Calculated properties

## V2CoPd9 in P4/mmm
PET-OMat-S (machine-learned potential) results
bulk modulus: 165 GPa

## TeBr in P-1, on the lattice of TeI
DFT (LDA) results
effective mass of electrons: 0.34 mₑ

## K2Li2HfS4 in C2/m
DFT (PBEsol) results
remark: doubtful
effective mass of electrons: 0.48 mₑ

## Pb2GeI6 in R-3m
r2SCAN+rVV10 results
effective mass of electrons: 0.39 mₑ

## K4Ag3AuZr2S8 in C2, +0.8% uniaxial strain along [001]
DFT (r2SCAN) results
effective mass of electrons: 0.40 mₑ

## Fe3Pd5 in P4/mmm
MEAM (force field) results
lowest ω_opt(Γ) (< 0 if imaginary): 43.10 cm⁻¹

## Ba4PtAu in C2/m
DFT (PBEsol) results
E_f: -0.55 eV/atom

## GeBi2S2Te2 in Imm2
PET-OMAD-S (machine-learned potential) results
remark: without LO-TO splitting
maximum zone-center phonon frequency (no LO-TO splitting): 295 cm⁻¹

## ordered Al0.5In0.5B4P3Sb2 in Pm
DFT (PBEsol) results
average volume per atom: 16.1 Å³ per atom

## K2MnI6 in Fm-3m
PBEsol+SOC results
total magnetic moment per atom: 0.35 Bohr magnetons per atom

## CoNi3Si8 in Cmmm, +0.75% biaxial strain in the (010) plane
SevenNet-l3i5 (machine-learned potential) results
average volume per atom: 13.2 Å³ per atom

## CsRbAgP in P21/m
DFT (PBEsol) results
average volume per atom: 31.8 Å³ per atom

## ordered Cd0.5Zn0.5Te in Fdd2
DFT (PBEsol) results
average volume per atom: 30.9 Å³ per atom

## C12H16Cl4N2O6Pt in P-1, at 8 GPa
HSE06+D3(BJ) results
remark: doubtful: the cell isn't fully relaxed
average volume per atom: 8.6 Å³ per atom
lab value: C12H16Cl4N2O6Pt (P-1) at ambient pressure: volume = 11.36 Å³/atom (173 K, diffraction)

## Ti10PdPt in C2/m
r2SCAN+SOC results
E_f: -0.28 eV/atom

## rosiaite-type NiSb2O6 in P-31m, at 4.5 GPa
hybrid DFT (HSE06) results
total magnetic moment per atom: 0.22 Bohr magnetons per atom